Calculated properties

HTB-FeF3 (Cmcm) / r2SCAN+U / maximum atomic magnetic moment μ_max 4.10 Bohr magnetons / saturation magnetisation μ_0M_s 0.00 T / ferromagnetic stabilization energy relative to the lowest competing magnetic order -109 meV per magnetic atom; vs experiment: FeF3 (Fd-3m): ordered moment = 3.32 μB (for Fe, by neutron scattering); FeF3 (R-3c): saturation magnetisation = 0.004 T (300 K)
AgCuTh2N2Te2 (P-4m2) / HSE / computed min. direct gap 2.23 eV
FrAcPo2 (Fm-3m) / HSE / computed band gap 1.24 eV
Na3Sr5Nb4V4O24 (C2) / r²SCAN / calculated density 5.06 g/cm3 / atomisation energy per atom 6.06 eV per atom / total density of states (TDOS) at EF 0.083 per eV per atom
CrF5 (Pbcm) / the RPA on the spins' coupling (on r2SCAN+U's orbitals) / RPA energy gain of ferromagnetic over antiparallel alignment -3 meV per magnetic atom
ZrNbMoN2 (P4/nmm) / r²SCAN / formation energy per atom -1.27 eV per atom
Nb16CrAl7C8 (P-6m2) / GGA-PBEsol / maximum atomic magnetic moment μ_max 2.83 Bohr magnetons / saturation magnetisation μ_0M_s 0.07 T / magnitude of the spin polarization at the Fermi level 5 % / ferromagnetic stabilization energy relative to the lowest competing magnetic order 9 meV per magnetic atom
Cs2AgW(SH)S4 (Pmm2) / HSE / formation energy per atom -0.71 eV per atom
Sc2Si (Pnma) / r²SCAN / formation energy per atom -0.66 eV per atom
Ni2NbSi (R-3m) / r²SCAN / calculated density 7.92 g/cm3 / E_hull (compound itself excluded from the hull) 93 meV per atom / atomisation energy per atom 5.64 eV per atom / total density of states (TDOS) at EF 0.54 per eV per atom
NiAlSb (F-43m) / r²SCAN / net magnetization 0.00 μ_B/atom
GeSb2Se6 (P2_1/c), NM calculation / r2SCAN+rVV10 / volume 32.6 A^3/atom
W4S9 (R3m) / r2SCAN+D4 / formation energy per atom -0.73 eV per atom
Mg2CrO4 (Pbcm) / r²SCAN / net magnetization 0.00 μ_B/atom
TlGaTe2 (P2_1/c), NM calculation / r2SCAN+rVV10 / calculated density 6.90 g/cm3 / atomisation energy per atom 3.00 eV per atom
RuOs2O6 (Pbcn) / r²SCAN / net magnetization 0.00 μ_B/atom